{"compound": "ordered W0.5Mo0.5O3", "space_group": "P4mm", "system": "under 6 GPa pressure", "method": "DFT-PBEsol", "atomic volume [Å³/atom]": 13.5}
{"compound": "TaAl2 intermetallic", "space_group": "Fm-3m", "system": "same cell size and shape as MoAl2", "method": "DFT-PBE", "remark": "doubtful", "density of states within about 0.2 eV of the Fermi energy [states/eV per atom]": 0.992}
{"compound": "Pb2MgSSe2", "space_group": "Immm", "system": "biaxial ε_∥ = +3%, (010) plane", "method": "DFT-PBEsol", "atomic volume [Å³/atom]": 26.4}
{"compound": "BaCaOS", "space_group": "R3m", "method": "DFT-PBE", "electron band mass [m_0]": 0.52}
{"compound": "lanthanum cobalt arsenide (LaCo2As2)", "space_group": "I4/mmm", "system": "biaxial ε_∥ = -1.5%, (001) plane", "method": "DFT-PBEsol", "atomic volume [Å³/atom]": 16.6, "observed": "unstrained LaCo2As2 (I4/mmm): volume = 17.21 Å³/atom (298 K, diffraction)"}
{"compound": "AlBN2", "space_group": "P3m1", "method": "SCAN", "calculated energy gap [eV]": 2.39}
{"compound": "hafnium zirconium niobium oxide (HfZrNb2O8)", "space_group": "Pm", "system": "under uniaxial strain of +0.75% in the [001] direction", "method": "MACE-MPA-0 (machine-learned potential)", "strain energy [meV atom⁻¹]": 0.199, "longitudinal stress in uniaxial tension (+) or compression (−) [GPa]": 0.753}
{"compound": "ordered Ga0.5Sc0.5N", "space_group": "P3m1", "system": "same cell size and shape as GaAlN2", "method": "GW (G0W0@PBE)", "calculated energy gap [eV]": 3.98}
{"compound": "B2 MgAg", "system": "biaxial ε_∥ = +3%, (001) plane", "method": "DFT-PBE", "remark": "without LO-TO splitting", "ω_max(Γ) [cm-1]": 185}
{"compound": "tantalum tungsten chromium phosphide (TaWCr2P4)", "space_group": "Amm2", "system": "+6.75% shear deformation between [100] and [010]", "method": "DFT-r2SCAN", "density of states within about 0.2 eV of the Fermi energy [states/eV per atom]": 0.392, "strain energy [meV atom⁻¹]": 36.14, "shear stress [GPa]": 12.38}
{"compound": "Ti", "space_group": "Im-3m", "method": "DFT-PBE", "density [g/cm³]": 4.620, "average nearest-neighbor distance [Å]": 2.817, "cell length a [Å]": 3.253, "average distance from the Ti site to its 8 nearest neighbors [Å]": 2.817, "observed": "density = 4.4 g/cm³ (β, bcc, high-temperature phase), a = 3.313 Å (β, bcc)"}
{"compound": "TiSi", "space_group": "Cmmm", "method": "DFT-PBE", "density of states within about 0.2 eV of the Fermi energy [states/eV per atom]": 0.597}
{"compound": "lanthanum yttrium oxide (LaYO3)", "space_group": "P3m1", "method": "PW91", "remark": "doubtful", "m_h* (harmonic average over directions) [m_0]": 1.164}
{"compound": "cubic SrTiO3", "space_group": "Pm-3m", "method": "GW (G0W0@PBE)", "calculated energy gap [eV]": 3.20, "observed": "band gap = 3.2 eV (298 K)"}
{"compound": "Nb3Sn intermetallic", "space_group": "Pm-3n", "system": "same cell size and shape as Nb3Ge", "method": "DFT-r2SCAN", "average nearest-neighbor distance [Å]": 2.648, "average distance from the Sn site to its 12 nearest neighbors [Å]": 2.876}
{"compound": "potassium iron chloride (KFeCl3)", "space_group": "Pnma", "system": "biaxially strained by +1.5% in the (010) plane, cell otherwise fixed", "method": "DFT-PBEsol", "average nearest-neighbor distance [Å]": 2.562, "shortest K–neighbor distance in the first coordination shell [Å]": 3.154, "maximum first-shell bond length around potassium [Å]": 3.385}